{"compound": "chalcopyrite lithium thioindate", "method": "hybrid DFT (HSE06)", "volume [A^3/atom]": 22.8, "measured": "LiInS2 (Pna21): volume 22.43 Å³/atom (diffraction)"}
{"compound": "BSb (boron antimonide)", "space_group": "F4̄3m", "method": "DFT (r2SCAN)", "volume [A^3/atom]": 18.2}
{"compound": "PdGa₆La", "space_group": "P4/mmm", "method": "PET-MAD-S 1.6 (machine-learned potential)", "volume [A^3/atom]": 18.9}
{"compound": "Mo₃V₃Sb₂", "space_group": "R32", "method": "r2SCAN+SOC", "volume [A^3/atom]": 15.6}